First-principles data

compound & space group & system & functional & remark & result & lab value \\
\hline
Bi$_{2}$CeLi$_{3}$ & P$\bar{3}$m1 & - & HSE06 hybrid DFT & - & magnetic moment per atom 0.17 μ_B/atom & - \\
SrCuBr4 & I4/mcm & - & SevenNet-l3i5 (machine-learned potential) & - & isotropic shear modulus μ (Hill approximation) 5.28 GPa; polycrystalline Young's modulus (Hill) 14.91 GPa; single-crystal elastic constant C11 40.20 GPa; single-crystal elastic constant C12 22.04 GPa; single-crystal elastic constant C13 20.73 GPa; single-crystal elastic constant C33 48.52 GPa & - \\
Cs2SeI4 & I4/mmm & - & DFT (PBEsol) & - & lowest zone-centre optic mode frequency (negative when imaginary) 13.67 cm⁻¹; mean electronic dielectric constant ε$_{∞}$ 4.043; directionally averaged long-wavelength refractive index 2.011 & - \\
L10 PtCo & - & -1.2% uniaxial strain along [110] & LAK & - & magnetic moment per atom 1.24 μ_B/atom & unstrained PtCo (P4/mmm): net moment = 1.2 μB/atom \\
In3Al2P2As3 & R3m & +1% biaxial strain in the (0001) plane & HSE06 hybrid DFT & without LO-TO splitting & highest phonon wavenumber at q = 0 (without LO–TO splitting) 436 cm⁻¹ & - \\
In3Li & Pm-3m & on the lattice of In3Ga & DFT (PBEsol) & - & calculated E$_{g}$ 0.00 eV & - \\
Sr3STe2 & P-3m1 & on the lattice of Ba3STe2 & HSE06 hybrid DFT & - & calculated E$_{g}$ 2.76 eV & - \\
Ir$_{2}$TaTi$_{5}$ & P$\bar{4}$m2 & - & AM05 & - & average DOS within approximately ±0.2 eV of the Fermi level 1.218 states/eV per atom & - \\